Simulation summary

| Formula | Space group | Method | Volume [Å³ per atom] | lab value |
|---|---|---|---|---|
| Cs6PoCl4 | Cmcm | r2SCAN+rVV10 | 44.7 | - |
| AlFe3Hf2 | P63/mmc | r2SCAN meta-GGA | 14.8 | - |
| Na2DyHoTe4 | P2/m | r2SCAN+rVV10 | 30.8 | - |
| Eu2KCsI6 | Amm2 | r2SCAN+rVV10 | 47.4 | - |
| ZnPt6Rh5 | Immm | r2SCAN meta-GGA | 14.5 | - |
| L21 InMnPd2 | - | r2SCAN meta-GGA | 16.2 | - |
| Ni3Mn | R-3m | r2SCAN meta-GGA | 11.2 | Ni3Mn (Pm-3m): volume = 11.60 Å³/atom (diffraction) |
| PuCuLiSe3 | Cmcm | r2SCAN meta-GGA | 23.0 | - |